compound	symmetry	system	functional	remark	result	measured
PbSb2Te4	-	sheet	PBE	-	EA 4.4 eV	-
Fe5Co3	C2/m	ε_biax = -1.2% in the (001) plane	PBEsol	-	electronic density of states near the Fermi level (within about 0.2 eV) 0.782 states/eV per atom; spin polarisation near the Fermi level -39.90 %; max. atomic spin moment m_s 2.507 μB; mean in-plane stress σ_∥ (positive = tensile) -5.074 GPa	-
nickel (Ni)	Fm-3m	-	PBE	-	atomic volume 11 Å³/atom	volume = 10.94 Å³/atom (diffraction)
AgAuRe2O8	I-4	-	LDA	doubtful: it includes the strain energy of another functional's geometry	formation enthalpy -1.3 eV per atom	-